Calculated properties

r2SCAN predicts that La₄Tl₃ (R3̄) has a C33 of 39.49 GPa, a C44 of 6.33 GPa, a Hill-averaged Poisson ratio of 0.391, a polycrystalline longitudinal elastic wave velocity v_l of 2.398 km/s, a v_t (polycrystal) of 1.016 km/s and a Debye temperature derived from elastic moduli of 107.9 K.
MN15-L predicts that La2NiO4 (I4/mmm) has a magnetization M of 0.00 Bohr magnetons per atom.
HSE06 predicts that LiNaBi₂S₄ (P2/m) has a calculated lowest direct bandgap of 2.160 eV.
PBEsol predicts that Pd₂AuIn₄ (C2/m) has an incompressibility of 92 GPa.
GW (G₀W₀@PBEsol) predicts that In2CaF4 (I4/mmm) has a calculated E_g of 2.39 eV.
PBEsol gives La₂Nb₂SiO₉ (C2/m) an E_form of -3.09 eV/atom.
LDA predicts that CO₂-III has a total-energy difference E − E_Pa3̄ of 9.94 meV/atom.
rVV10 gives OsF6 (R-3) a density of states within about 0.2 eV of the Fermi energy of 0.920 states/eV per atom, a spin polarization near the Fermi level of 100 % and a maximum spin magnetic moment on a single atom of 1.052 μ_B.
AM05 gives Sc₄ZrFe₅ (P4/mmm) (at 6 GPa) (remark: doubtful) a spin polarization near the Fermi level of -54.79 %.
HSE06 predicts that hexagonal SrNiO₃ (uniaxial strain ε = +3% along [11̄00]) has a calculated E_g of 3.13 eV.
PBEsol predicts that Ge₇C (P4̄3m) has a lowest zone-center optical phonon frequency (negative if imaginary) of 80.02 cm⁻¹.
r2SCAN gives Ba2InGaO5 (Cm) (+0.5% biaxial strain in the (001) plane) an electron band mass of 0.35 m0.
PBEsol predicts that Ta2VN3 (P-6) has a calculated E_g of 0.00 eV.
rVV10 gives C₃H₃N₃S₃ (P1̄) (at 2 GPa) a calculated E_g of 1.69 eV.
PBEsol gives Ba₂Sc₂O₅ (P4/mmm) an electron band mass of 0.70 m0.
revPBE0 gives Zr₃Pt₂S₇Se₃ (P3m1) a calculated E_g of 1.30 eV.
r2SCAN predicts that SnPTe3 (P21/m) has a P-site bond length averaged over the 6 nearest neighbours of 2.848 Å.
LDA gives P (Im3̄m) a density of states within about 0.2 eV of the Fermi energy of 0.466 states/eV per atom and a ⟨v_F⟩ of 16.00 10⁵ m/s.
PBEsol predicts that PdAl2 (Fm-3m) (-0.5% biaxial strain in the (110) plane) has an atomic volume of 16.9 Å³ per atom.
MACE-MPA-0 (machine-learned potential) gives MgNb₅O₁₂ (C2) an atomic volume of 16.0 Å³ per atom.
HSE12s predicts that Co₅PtPdNi₃ (Amm2) has a density of states within about 0.2 eV of the Fermi energy of 0.397 states/eV per atom, a spin polarization near the Fermi level of -55.33 % and a maximum spin magnetic moment on a single atom of 2.433 μ_B.
rev-vdW-DF2 gives NbReTe4 (Pmmn) (remark: doubtful) an orientationally averaged effective hole mass (harmonic average) of 2.695 m0.
SevenNet-l3i5 (machine-learned potential) gives an ultrathin sheet of TiSSe (uniaxial strain of +4% in the sheet plane, transverse to the shortest primitive vector) (remark: without LO-TO splitting) a maximum zone-center phonon frequency (no LO-TO splitting) of 343 cm⁻¹.
PET-MAD-S 1.6 (machine-learned potential) predicts that In₅N₂As₂Sb (R3m) (uniaxial strain ε = +1% along [0001]) has an atomic volume of 23.9 Å³ per atom.
mBJ gives Ba2LaRuO6 (R-3) (+3% uniaxial strain along [0001]) a maximum spin magnetic moment on a single atom of 2.117 μ_B. Experimentally, unstrained Ba2LaRuO6 (P-1) has an ordered moment of 1.96 μB (powder, for Ru, neutron diffraction).
r2SCAN predicts that SnPb₂Si₁₃ (P4̄2m) (at the lattice parameters of SnGe₂Si₁₃) has a calculated E_g of 0.00 eV.
HSE06 gives ZrNi₆Zn (P6̄m2) a density of states within about 0.2 eV of the Fermi energy of 0.250 states/eV per atom, a spin polarization near the Fermi level of -1.28 % and a maximum spin magnetic moment on a single atom of 0.390 μ_B.
r2SCAN predicts that HfZr₄Zn (P4/mmm) (+1.5% isotropic strain within the (100) plane) has a density of states within about 0.2 eV of the Fermi energy of 1.242 states/eV per atom, a total energy per atom referenced to zero strain of 4.301 meV/atom and an avg. in-plane stress (+ = tension) of 2.237 GPa.
r2SCAN+rVV10 predicts that SiMnSe4 (C2/m) has an atomic volume of 21.4 Å³ per atom.
LAK gives fluorite-type SnO₂ an atomic volume of 11.0 Å³ per atom. In experiments on SnO2 (P42/mnm), the volume is 11.92 Å³/atom (diffraction).
PBEsol gives Fe2Co2Al (R-3m) a Voigt–Reuss–Hill shear modulus of 100.5 GPa, an E_VRH of 258.0 GPa, a C11 of 385.8 GPa, a C12 of 130.2 GPa, a C13 of 93.41 GPa and a C33 of 388.1 GPa.
r2SCAN predicts that V₆AlGa (P4̄m2) has a magnetization M of 0.37 Bohr magnetons per atom.